crystal & space group & system & experimental value & theory & remark & result \\
\hline
SbAl$_2$P$_3$ & P3m1 & - & - & DFT (r2SCAN) & - & near-Fermi-level density of states (DOS, window half-width ≈ 0.2 eV) 0.239 states/eV per atom \\
NbWS$_2$Se$_2$ & P-6m2 & - & - & DFT (PBE) & - & near-Fermi-level density of states (DOS, window half-width ≈ 0.2 eV) 0.471 states/eV per atom \\
SnReTe$_4$ & P-6m2 & - & - & DFT (PBEsol) & - & near-Fermi-level density of states (DOS, window half-width ≈ 0.2 eV) 0.653 states/eV per atom \\
ZrTaCN & R3m & +3% biaxial strain in the (0001) plane & - & DFT (PBE) & - & near-Fermi-level density of states (DOS, window half-width ≈ 0.2 eV) 0.331 states/eV per atom; average electron speed at the Fermi level 7.116 10⁵ m/s; E$_{strain}$ 32.23 meV/atom; mean in-plane stress σ$_∥$ (positive = tensile) 14.27 GPa \\
Hf$_2$CoPtSi$_4$ & Pm & (001)-plane biaxial strain: +3% & - & DFT-LDA & - & near-Fermi-level density of states (DOS, window half-width ≈ 0.2 eV) 0.443 states/eV per atom; E$_{strain}$ 16.19 meV/atom; mean in-plane stress σ$_∥$ (positive = tensile) 5.404 GPa \\
Mg$_2$Co$_3$Cu$_3$C$_2$ & P-4m2 & external pressure of 2.5 GPa & - & DFT (r2SCAN) & - & near-Fermi-level density of states (DOS, window half-width ≈ 0.2 eV) 0.535 states/eV per atom \\
Ti4AlSi3 & Pm & - & - & LAK & - & near-Fermi-level density of states (DOS, window half-width ≈ 0.2 eV) 0.496 states/eV per atom \\
RuMoN$_2$ & P-3m1 & - & - & DFT (PBEsol) & - & near-Fermi-level density of states (DOS, window half-width ≈ 0.2 eV) 0.821 states/eV per atom \\
Rb$_2$LiMnF$_6$ & Fm-3m & - & - & DFT (PBEsol) & - & near-Fermi-level density of states (DOS, window half-width ≈ 0.2 eV) 0.453 states/eV per atom; degree of spin polarisation around E$_F$ 100 %; largest on-site spin moment 3.640 μB \\
CoFe & Pm-3m & - & ordered moment 3 μB (CuZn type, for Fe, ordered state) & revPBE & - & near-Fermi-level density of states (DOS, window half-width ≈ 0.2 eV) 0.662 states/eV per atom; degree of spin polarisation around E$_F$ -54.49 %; largest on-site spin moment 2.831 μB \\
Ni$_3$Au & Fm-3m & - & - & DFT (PBEsol) & - & near-Fermi-level density of states (DOS, window half-width ≈ 0.2 eV) 1.367 states/eV per atom; average electron speed at the Fermi level 2.246 10⁵ m/s; degree of spin polarisation around E$_F$ -60.14 %; largest on-site spin moment 0.536 μB \\
La$_2$PtSnO$_6$ & R-3 & - & - & DFT (PBEsol) & - & near-Fermi-level density of states (DOS, window half-width ≈ 0.2 eV) 0.428 states/eV per atom \\
TaNb$_4$N$_5$ & P-6m2 & (11-20)-plane biaxial strain: +1.2% & - & DFT (PBE) & - & near-Fermi-level density of states (DOS, window half-width ≈ 0.2 eV) 0.087 states/eV per atom \\
AgHgIn$_6$ & P-6m2 & -1.5% biaxial strain parallel to (0001), zero out-of-plane strain & - & DFT (PBE) & - & near-Fermi-level density of states (DOS, window half-width ≈ 0.2 eV) 0.408 states/eV per atom; E$_{strain}$ 3.204 meV/atom; mean in-plane stress σ$_∥$ (positive = tensile) -1.407 GPa \\
SrHg & Cmcm & - & - & WC & - & near-Fermi-level density of states (DOS, window half-width ≈ 0.2 eV) 0.940 states/eV per atom; average electron speed at the Fermi level 3.516 10⁵ m/s \\
CdI2-type FeBr$_2$ & - & +1% uniaxial deformation along [11-20], cell otherwise fixed & unstrained FeBr2 (CdI2-type, P-3m1): ordered moment 4.4 μB (for Fe) & DFT-LDA & - & near-Fermi-level density of states (DOS, window half-width ≈ 0.2 eV) 0.885 states/eV per atom; average electron speed at the Fermi level 1.193 10⁵ m/s; degree of spin polarisation around E$_F$ -99.99 %; largest on-site spin moment 3.478 μB; E$_{strain}$ 0.695 meV/atom; stress along the uniaxial loading direction (positive for tension) 0.820 GPa \\
Sr$_2$BiTaO$_6$ & P4/mmm & external pressure of 12 GPa & - & DFT (PBE) & - & near-Fermi-level density of states (DOS, window half-width ≈ 0.2 eV) 0.120 states/eV per atom \\
Ag$_3$Sb & Pmmn & - & - & DFT (r2SCAN) & - & near-Fermi-level density of states (DOS, window half-width ≈ 0.2 eV) 0.209 states/eV per atom \\
HfTiCr$_2$N$_4$ & P2/m & - & - & DFT (PBEsol) & - & near-Fermi-level density of states (DOS, window half-width ≈ 0.2 eV) 0.250 states/eV per atom; degree of spin polarisation around E$_F$ -68.29 %; largest on-site spin moment 2.240 μB \\
NbZr3Si4 & Pmmm & on the lattice of NbTi3Si4 & - & DFT (PBE) & - & near-Fermi-level density of states (DOS, window half-width ≈ 0.2 eV) 0.480 states/eV per atom \\
MgFeO2 & R-3m & - & - & DFT (PBE) & - & near-Fermi-level density of states (DOS, window half-width ≈ 0.2 eV) 0.435 states/eV per atom; average electron speed at the Fermi level 1.944 10⁵ m/s; degree of spin polarisation around E$_F$ -100 %; largest on-site spin moment 3.500 μB \\
CeO & Fm-3m & -1.5% biaxial strain parallel to (111), zero out-of-plane strain & - & DFT (PBE) & doubtful & near-Fermi-level density of states (DOS, window half-width ≈ 0.2 eV) 2.470 states/eV per atom \\
SbB$_3$N$_4$ & P-6m2 & - & - & rVV10 & - & near-Fermi-level density of states (DOS, window half-width ≈ 0.2 eV) 0.309 states/eV per atom \\
TaNbCo$_4$ & F-43m & ISPIN = 1 & - & DFT (PBEsol) & - & near-Fermi-level density of states (DOS, window half-width ≈ 0.2 eV) 1.539 states/eV per atom; energy difference ΔE relative to the calculation started from ferromagnetic (FM) order 0.00 meV per Co atom \\
MnCoSn$_2$O$_6$ & R3 & (0001)-plane biaxial strain: +1.5% & - & DFT (PBE) & not the ground state; doubtful & near-Fermi-level density of states (DOS, window half-width ≈ 0.2 eV) 0.837 states/eV per atom; degree of spin polarisation around E$_F$ -60.59 %; E$_{strain}$ 24.69 meV/atom \\
Nb$_2$W$_3$ & Fmmm & - & - & DFT (r2SCAN) & - & near-Fermi-level density of states (DOS, window half-width ≈ 0.2 eV) 0.488 states/eV per atom \\
Cu3Au-type Cu$_3$Pt & - & - & - & rev-vdW-DF2 & - & near-Fermi-level density of states (DOS, window half-width ≈ 0.2 eV) 0.421 states/eV per atom; Hill-averaged shear modulus G$_H$ 57.29 GPa; Young's modulus E in the Hill approximation 155.2 GPa; C11 219.3 GPa; C12 157.1 GPa; C44 86.15 GPa \\
ZrCS & C2/m & (001)-plane biaxial strain: +2% & - & AM05 & - & near-Fermi-level density of states (DOS, window half-width ≈ 0.2 eV) 0.221 states/eV per atom \\
Ti4NbN5 & C2/m & +2% biaxial strain in the (010) plane, other dimensions held & - & DFT (r2SCAN) & - & near-Fermi-level density of states (DOS, window half-width ≈ 0.2 eV) 0.441 states/eV per atom; E$_{strain}$ 15.80 meV/atom; mean in-plane stress σ$_∥$ (positive = tensile) 12.89 GPa \\
RuFeCSe & - & 2D form & - & DFT (PBE) & - & near-Fermi-level density of states (DOS, window half-width ≈ 0.2 eV) 0.844 states/eV per atom; degree of spin polarisation around E$_F$ -29.59 %; largest on-site spin moment 1.134 μB \\
WC & Cmcm & - & - & RPBE & - & near-Fermi-level density of states (DOS, window half-width ≈ 0.2 eV) 0.421 states/eV per atom; average electron speed at the Fermi level 7.184 10⁵ m/s \\
ReMo$_{2}$S$_{6}$ & Cm & - & - & revTPSS & - & near-Fermi-level density of states (DOS, window half-width ≈ 0.2 eV) 0.472 states/eV per atom \\